crystal & symmetry & case & observed & functional & result \\
\hline
Th$_{2}$SbON & I$\bar{4}$m2 & - & - & r²SCAN+rVV10 & B$_{0}$ 107 GPa \\
CoPd$_{5}$Si$_{2}$ & Pmc2$_{1}$ & double counting: fixed, bands: r2scan, kelvin: 600 & - & r²SCAN+DMFT at 600 K with a fixed double counting & percentage of magnetic-ion-derived states at the poorer edge of the DMFT gap E$_{g}$, reported as 0 if E$_{g}$ is zero or set by a wide band 0.00 % \\
PtGe$_{3}$ & C2/m & - & - & r2SCAN & theoretical density 8.77 g cm⁻³; ΔE vs. competing phases 43 meV/atom; E$_{coh}$ 4.54 eV atom⁻¹; density of states at the Fermi energy 0.14 per eV per atom \\
PbCuO$_{2}$ & Imma & - & - & r²SCAN+U & total magnetic moment per atom 0.00 μB/atom \\
Nb$_{6}$BeSn(111) slab & Pm$\bar{3}$ & - & - & r2SCAN & surface energy per unit area 1.80 J/m² \\
Sm$_{2}$Au$_{10}$Al$_{13}$ & I$\bar{4}$m2 & - & - & r2SCAN & volume per atom 19.0 A^3/atom \\
CaLaMnTaO$_{6}$ & P2$_{1}$ & - & - & r²SCAN+U & volume per atom 12.8 A^3/atom \\
CaCl2-type PtO$_{2}$ & - & - & PtO2 (P-3m1): band gap 1.8 eV (nanostructure, quoted from Jin et al.) & r²SCAN+U & calculated E$_{g}$ 0.83 eV \\
BaCo$_{4}$Pt$_{2}$ & P4$_{2}$/mnm & - & - & r2SCAN & maximum local magnetic moment 2.07 μ_B; magnetisation μ$_{0M}$ 0.83 T; magnitude of the spin polarisation P at the Fermi energy 44 %; energy gain of the FM state over the most stable alternative spin configuration 20 meV per magnetic atom \\
FeF$_{3}$ & Cmcm & - & - & r²SCAN+U & rigidity modulus 27 GPa; Young's modulus 69 GPa \\
AgSbTeS & Pnma & - & - & HSE06 & calculated direct gap E$_{g}$^dir 1.70 eV; calculated band gap including spin-orbit coupling 1.54 eV \\
Y$_{2}$Cr$_{2}$O$_{7}$ & I4$_{1}$/a & - & - & r²SCAN+U & ΔE$_{f}$ -2.95 eV atom⁻¹ \\
Mg2Ga2PN5 & Cm & - & - & r²SCAN+rVV10 & ΔE$_{f}$ -0.97 eV atom⁻¹ \\
AgSc$_{2}$O$_{2}$(PO$_{4}$) & P2$_{1}$2$_{1}$2$_{1}$ & - & - & r²SCAN+rVV10 & total magnetic moment per atom 0.00 μB/atom \\
Ni$_{2}$TiO$_{4}$ & Cmmm & - & - & r²SCAN+U & B$_{0}$ 145 GPa \\
Zn2AuInO4 & R3m & - & - & r2SCAN & ΔE$_{f}$ -1.40 eV atom⁻¹ \\
Mn2GaC & R-3m & - & - & r2SCAN & total magnetic moment per atom 0.00 μB/atom \\
V15WFe32Al16 & Im-3m & - & - & r2SCAN & total magnetic moment per atom 0.00 μB/atom \\
Sr$_{2}$WO$_{4}$S & Pbcm & - & - & r2SCAN & ΔE$_{f}$ -2.62 eV atom⁻¹ \\
BiTiOsO$_{6}$(110) slab & Pna2$_{1}$ & - & - & r2SCAN & surface energy per unit area 0.88 J/m² \\
Fe$_{8}$O$_{9}$(OH)$_{6}$ & C2/m & - & - & r²SCAN+U+rVV10 & theoretical density 4.34 g cm⁻³; ΔE vs. competing phases 35 meV/atom \\
Ca$_{2}$MgBe$_{6}$Al$_{3}$As$_{9}$ & P6$_{3}$ & - & - & r2SCAN & volume per atom 18.8 A^3/atom \\
Sc$_{2}$GeSe$_{5}$ & P1 & - & - & r²SCAN+rVV10 & ΔE vs. competing phases 20 meV/atom \\
CdBe$_{2}$O$_{3}$ & P4$_{2}$/mnm & - & - & r2SCAN & calculated direct gap E$_{g}$^dir 2.99 eV \\
Ti$_{5}$VCrBi & Pmm2 & - & - & PBEsol & volume per atom 16.1 A^3/atom \\
Pb2TiO3 & Cmcm & - & - & r²SCAN+U+rVV10 & total magnetic moment per atom 0.00 μB/atom \\
Ruddlesden–Popper Sr3Ti2O7 & I4/mmm & - & - & r²SCANh & calculated direct gap E$_{g}$^dir 3.49 eV; theoretical density 5.08 g cm⁻³; ΔE vs. competing phases -2 meV/atom \\
monoclinic Li3YMn2Zr2N6(001) slab & Cm & - & - & r2SCAN & surface energy per unit area 0.88 J/m² \\
BaAg$_{2}$Se$_{2}$ & I4$_{1}$/amd & - & - & r2SCAN & rigidity modulus 11 GPa; Young's modulus 30 GPa \\
RhPd2 & P4/nmm & - & - & r2SCAN & ΔE$_{f}$ 0.01 eV atom⁻¹ \\
ZnSnSiO$_{5}$ & P$\bar{1}$ & - & - & r²SCAN+rVV10 & volume per atom 12.3 A^3/atom \\
SiO$_{2}$ & I4$_{1}$/amd & - & SiO2 (alpha quartz, P3121): formation enthalpy -910.94 kJ/mol & r2SCAN & ΔE$_{f}$ -2.81 eV atom⁻¹ \\